Simulation summary

Formula  Symmetry  System  Theory  Remark  Result  expt.
orthorhombic CuCaOS  Pmmm  -  PBE+U  -  Fermi-surface average of vF 5.898 10⁵ m/s  -
trigonal CaMg2PBi  P3m1  +1.2% isotropic strain within the (11-20) plane  PBEsol  without LO-TO splitting  highest optical phonon frequency at Γ 286 cm-1  -
tetragonal lead aluminum hafnium oxide PbAl2HfO6  I-42m  under 20 GPa  HSE06@PBE  -  calculated direct band gap 4.232 eV  -
cubic SrCl2  -  +1% isotropic strain within the (001) plane  PBE  -  atomic volume 29.5 Å³/atom  unstrained SrCl2 (Fm-3m): volume = 28.23 Å³/atom (diffraction)
LaAg3Si2  P6/mmm  -  PBEsol  -  atomic volume 19.1 Å³/atom  -
hexagonal lutetium ruthenium silicide LuRu3Si2  P6/mmm  -  PET-MAD-S 1.6 (machine-learned potential)  -  lowest zone-centre optic mode frequency (negative when imaginary) 66.88 cm-1  -
calomel (HgCl)  -  cell parameters taken from HgBr  GLLB-SC  -  calculated direct band gap 4.426 eV  -
rhombohedral titanium hafnium tantalum silicide Ti2HfTa2Si5  R3m  -  PBE  -  atomic volume 17.3 Å³/atom  -
monoclinic ordered Sn0.25Ge0.75O2  C2/m  -  PBEsol  -  mass density 6.374 g/cm3; avg. NN distance rNN 1.907 Å; lattice parameter along the a axis 8.975 Å; b-axis lattice constant 5.958 Å; cell parameter along the c axis 4.528 Å; ∠(a, c) of the conventional cell 90.80 °  -
WVS4  P-6m2  -  PBE  -  density of states within about 0.2 eV of the Fermi energy 0.276 states/eV per atom; near-EF spin polarization -41.08 %; maximum local spin moment 0.907 Bohr magnetons  -
trigonal lithium indium sulfide LiInS2  P3m1  -  PBEsol  -  θD from elastic constants 241.5 K  -
trigonal Sn3SSe5  P3m1  -  rev-vdW-DF2  -  hole effective mass mh* harmonically averaged over directions 0.664 mₑ  -
InGa2As3  Imm2  at 1.5 GPa  LDA  -  calculated direct band gap 0.204 eV  -
rhombohedral AlBiScLaO6  R3  -  HSEsol  -  calculated direct band gap 3.665 eV  -
tetragonal ordered Hf0.75Zr0.25O2  P-4m2  -  PBE  doubtful  longest Hf–X distance (X = first-shell neighbor) 2.065 Å  -
orthorhombic aluminum gallium nitride AlGa2N3  Imm2  -  PBEsol  without LO-TO splitting  highest optical phonon frequency at Γ 698 cm-1  -